A 2D sheet of Li2H6PtO6 (space group P-3) (1L) was studied in HSEsol, where its calculated E_gap equals 4.95 eV.
The (100) surface of Ge11C (space group C2) (12.2 Å film) was studied in HSE06, where its calculated E_gap equals 0.00 eV.
BiBO3(001) (space group P2_1/c) (7.9 Å slab) was studied in PBEsol+D3(BJ), where its calculated E_gap equals 3.35 eV.
Within r2SCAN, Ca2Pd4InSn(10-10) (space group P-3m1) (7.9 Å slab) is found to have a calculated E_gap of 0.00 eV.
BaCuAs(110) (space group I4_1md) (7.8 Å slab) was studied in HISS, where its calculated E_gap equals 1.24 eV.
A thin film exposing the (100) face of Fe5Rh (≈13 Å thick, Fe → Os substitution at the outermost Fe sites) was studied in r2SCAN, where its calculated E_gap equals 0.00 eV.
Within mTASK, SiO2 (space group P2_12_12_1) is found to have a calculated E_gap of 9.38 eV. When SiO2 (amorphous) is measured, the band gap is 8.8 eV (photoconductivity threshold taken as the gap).
TaAu5 (space group Amm2) was studied in HSEsol, where its calculated E_gap equals 0.00 eV.
The (110) surface of V3GaC (space group Cmcm) (8.5 Å film) was studied in PBEsol, where its calculated E_gap equals 0.00 eV.
Within PBEsol, YScIr(001) (space group Pnma) (17.1 Å slab) is found to have a calculated E_gap of 0.00 eV.
Within PBEsol, rhombohedral NdOF is found to have a calculated E_gap of 0.24 eV.
Within r2SCAN, InGa4P2N2Sb (space group Cm) is found to have a calculated E_gap of 0.00 eV.
Within HSE06, a sheet of GeSb2Te4 (space group Pbam) (1 layer) is found to have a calculated E_gap of 0.74 eV.
Within r2SCAN, Zr3Au (space group P4/mmm) is found to have a calculated E_gap of 0.00 eV. In the lab, Zr3Au (Pm-3n) shows a band gap of 0 eV (a metal, no gap).
ordered In0.2Ga0.8P0.2Sb0.8(11-20) (space group R3m) (6.4 Å slab) was studied in HSE06, where its calculated E_gap equals 0.66 eV.
ordered Mg0.4Cd0.6Se0.2Te0.8(11-20) (space group R3m) (6.8 Å slab) was studied in PBEsol, where its calculated E_gap equals 1.73 eV.